AgTaS3 [P31]
functional: DFT (r2SCAN)
enthalpy of formation: -0.81 eV/atom

BaTe2 [I4/mcm]
functional: DFT (r2SCAN)
mean atomic volume: 39.5 A^3/atom

MgFe4P2 [Pnnm], (010)-oriented surface
functional: DFT (r2SCAN)
surface energy: 1.80 J/m2

V6SbP [Pmna]
functional: DFT (r2SCAN)
elastic shear modulus: 109 GPa
modulus of elasticity: 277 GPa

LiV2O3 [C2/m]
functional: r2SCAN+U
net spin moment: 0.00 μB per atom

Sr8Mo8O23 [I4/mmm], double counting: following, bands: r2scan, kelvin: 600
functional: r2SCAN+DMFT at 600 K, paramagnetic
DMFT-calculated electronic gap of the paramagnet: 0.0 eV
maximum single-axis long-lived local moment of the paramagnetic phase from DMFT: 0.93 Bohr magnetons
largest equal-time local moment ⟨m_z²⟩^(1/2) from dynamical mean-field theory (DMFT): 1.95 Bohr magnetons

LuFeO3 [P63cm]
functional: r2SCAN+U
calculated E_gap: 1.91 eV
lab value: LuFeO3 (hexagonal, P63cm): band gap 2.0 eV (film, optical transmittance)

Sr2GeO3 [P21/c]
functional: DFT (r2SCAN)
net spin moment: 0.00 μB per atom